{"formula": "ZnIn4P4Se", "sg": "R3m", "xc": "PET-OMat-S (machine-learned potential)", "remark": "without LO-TO splitting", "top optical phonon [cm⁻¹]": 338}
{"formula": "silicon(IV) sulfide", "sg": "P2_1/c", "xc": "LDA", "remark": "without LO-TO splitting", "top optical phonon [cm⁻¹]": 601, "experimental value": "SiS2 (bulk chain structure of edge-sharing tetrahedra, Ibam): highest zone-centre phonon 630 cm⁻¹ (Raman)"}
{"formula": "Pd9InSb2", "sg": "P-3m1", "xc": "SevenNet-0 (machine-learned potential)", "remark": "without LO-TO splitting", "top optical phonon [cm⁻¹]": 168}
{"formula": "BaSr5SSe3Te2", "sg": "Cm", "xc": "HSE06", "remark": "without LO-TO splitting", "top optical phonon [cm⁻¹]": 191}
{"formula": "Bi2GeO5", "sg": "Cmc2_1", "case": "(100) plane strained biaxially by +1.5%", "xc": "PBEsol", "remark": "without LO-TO splitting", "top optical phonon [cm⁻¹]": 801}
{"formula": "pyrite ferrous disulfide", "case": "P = 15 GPa", "xc": "PBEsol", "remark": "without LO-TO splitting", "top optical phonon [cm⁻¹]": 490, "experimental value": "FeS2 (pyrite, cubic, Pa-3) at ambient pressure: highest zone-centre phonon 430 cm⁻¹ (single crystal, 300 K, micro-Raman)"}
{"formula": "TaRu5Al4", "sg": "P4/mmm", "xc": "r2SCAN", "remark": "without LO-TO splitting", "top optical phonon [cm⁻¹]": 364}
{"formula": "KNaSr2Br6", "sg": "R3", "xc": "r2SCAN", "remark": "without LO-TO splitting", "top optical phonon [cm⁻¹]": 148}